Calculated properties

PBEsol gives SnSi4C3Ge2 (space group I-4m2) a volume of 15.2 Å³ per atom.

PBEsol gives Cs2PO3F (space group Pnma) a volume of 20.5 Å³ per atom. In the lab, it shows a volume of 20.65 Å³/atom (100 K, diffraction).